Computed values

crystal & space group & system & method & volume [Å3/atom] & lab value \\
\hline
L10 AuCu & P4/mmm, #123 & -1% uniaxial strain along [100] & PET-OMAD-S (machine-learned potential) & 14.2 & unstrained AuCu (P4/mmm): volume 14.39 Å³/atom (diffraction) \\